DFT results

Calculations on Ba₂InTaO₆ (P4/mmm) with PET-OMAD-S (machine-learned potential) yield a Hill-averaged shear modulus G_H of 82.36 GPa, an isotropic Young's modulus in the Voigt–Reuss–Hill (VRH) scheme of 207.7 GPa, a c11 of 298.7 GPa, a c12 of 90.50 GPa, a c13 of 78.96 GPa and a c33 of 223.6 GPa.
Calculations on Ca₂LuCoO₅ (Ima2) with r²SCAN yield a magnetic moment per atom of 0.00 μB/atom.
Calculations on Na2O (Fm-3m) (+2.4% uniaxial strain along [111], other dimensions held) with B3LYP yield a theoretical energy band gap of 3.59 eV.
Calculations on NbZr₂O₆ (I4/mmm) with SevenNet-0 (machine-learned potential) yield an atomic volume of 11.1 A^3/atom.
With rev-vdW-DF2, we obtain for WAs₂ (I4/mmm) an atomic volume of 18.7 A^3/atom.
With LDA, we obtain for AsI₃ (R-3) (under 2 GPa) an atomic volume of 32.2 A^3/atom. As measured, AsI3 (R-3) at ambient pressure has a volume of 40.19 Å³/atom (diffraction).
Calculations on Au₃PdSn₄ (P-3m1) with GGA-PBE yield a theoretical energy band gap of 0.00 eV.
Calculations on TaNbN₂ (P-6m2) (-3.6% (0001) biaxial strain) with GGA-PBEsol yield an atomic volume of 10.0 A^3/atom.
With GGA-PBEsol, we obtain for Pb₂CoZnS₄ (P4/mmm) a density of states N(E) averaged over approximately E_F ± 0.2 eV of 0.581 states/eV per atom, a spin polarization P close to the Fermi level of -75.68 % and a largest single-site spin moment (m_max) of 1.417 μB.
Calculations on SnSiO4 (P-421m) (on the lattice of SnGeO4) with LDA yield a hole conductivity effective mass (directional harmonic mean) of 1.604 m_e.
With GGA-PBE, we obtain for CrTa (Cmmm) a polycrystalline transverse sound velocity of 2.410 km s⁻¹ and a Debye temperature from elastic wave velocities of 326.1 K.
With PET-MAD-S 1.6 (machine-learned potential), we obtain for Si5C3 (P-43m) (remark: without LO-TO splitting) a highest-frequency Γ mode without LO–TO splitting of 709 cm^-1.
Calculations on Li2AgSb (Fm-3m) with GGA-PBEsol (remark: doubtful: differences from other cells or methods may come from unequal k-meshes, smearings or other settings; without LO-TO splitting) yield a highest-frequency Γ mode without LO–TO splitting of 328 cm^-1.
With GGA-PBEsol, we obtain for TiNiAl₄ (Amm2) a density of states N(E) averaged over approximately E_F ± 0.2 eV of 0.545 states/eV per atom.
Calculations on TiRuFe₂O₆ (R3) with GGA-PBEsol yield a magnetic moment per atom of 0.00 μB/atom.
With SevenNet-0 (machine-learned potential), we obtain for Sn₂GeSiO₈ (C2) (-0.75% (100) biaxial strain) an atomic volume of 17.5 A^3/atom.
Calculations on ZrTi₃O₈ (C222) (-1.2% (100) biaxial strain) with GGA-PBEsol yield a d_max from O to its first coordination shell of 2.103 angstrom and a perpendicular strain ε_⊥ along the (100) normal of 1.384 %.
With GGA-PBE, we obtain for Pb2Sn2Se3S (I4/mmm) (at 1.5 GPa) an atomic volume of 27.5 A^3/atom.
Calculations on Ge3SiO8 (C2/m) (-1% uniaxial strain along [001]) with r²SCAN yield an a-axis length of 8.737 angstrom, a cell parameter along the b axis of 5.666 angstrom, a cell parameter along the c axis of 4.319 angstrom, a theoretical density of 5.810 g/cc, a nearest-neighbor distance averaged over all atoms of 1.821 angstrom and a d_min(Ge–first shell) of 1.853 angstrom.
With revPBE+D3(BJ), we obtain for Sn3Ge3N8 (R3) an atomic volume of 13.1 A^3/atom.
Calculations on β-Ta (P4₂/mnm) (+0.5% (001) biaxial strain) with GGA-PBE yield an a-axis length of 10.30 angstrom, a cell parameter along the c axis of 5.311 angstrom, a theoretical density of 16.01 g/cc, a nearest-neighbor distance averaged over all atoms of 2.740 angstrom, a d_min(Ta–first shell) of 2.650 angstrom and a d_max from Ta to its first coordination shell of 3.384 angstrom. As measured, unstrained Ta (tetragonal beta-uranium type, P42/mnm) has a = 10.194, c = 5.313 Å (X-ray diffraction). As measured, unstrained Ta (β, P42/mnm) has a density of 16.326 g/cm³.
With PBEsol+U, we obtain for Pb₂SnTiO₆ (P4mm) a hole conductivity effective mass (directional harmonic mean) of 0.599 m_e.
Calculations on antifluorite Mg₂Ge (Fm-3m) with LDA yield an atomic volume of 21.1 A^3/atom.
With GGA-PBEsol, we obtain for CsLiH₂O₂ (Pm) a lowest zone-centre optic mode frequency (negative when imaginary) of -453.3 cm^-1.
With r²SCAN+D4, we obtain for MgAg2 (Cmcm) (at 12 GPa) a density of states N(E) averaged over approximately E_F ± 0.2 eV of 0.270 states/eV per atom.
With GGA-PBEsol, we obtain for Sn3SiGe2O12 (P2) an atomic volume of 15.4 A^3/atom.
With GGA-PBE, we obtain for Y₃AlO₆ (R3) a theoretical energy band gap of 4.71 eV.
With GGA-PBE, we obtain for a sheet of Hf3ZrSe8 (+3% uniaxial strain along a shortest lattice vector) an EA of 5.00 eV.
With r²SCAN, we obtain for AuCu2Sn3 (Cm) (+1.5% biaxial strain in the (001) plane) an atomic volume of 20.4 A^3/atom.
With AM05, we obtain for CdZn₅O₆ (Cm) (+1.6% (100) biaxial strain) a hole conductivity effective mass (directional harmonic mean) of 0.361 m_e, a strain-induced change in total energy of 3.218 meV per atom and an average of the two in-plane principal stresses (tension taken as positive) of 2.514 GPa.
Calculations on hexagonal close-packed Ir with LDA (remark: without LO-TO splitting) yield a highest-frequency Γ mode without LO–TO splitting of 210 cm^-1.
With r²SCAN+D3(BJ), we obtain for GaAl₆N₇ (R3m) (+1.5% (0001) biaxial strain) a theoretical minimum direct band gap of 3.712 eV.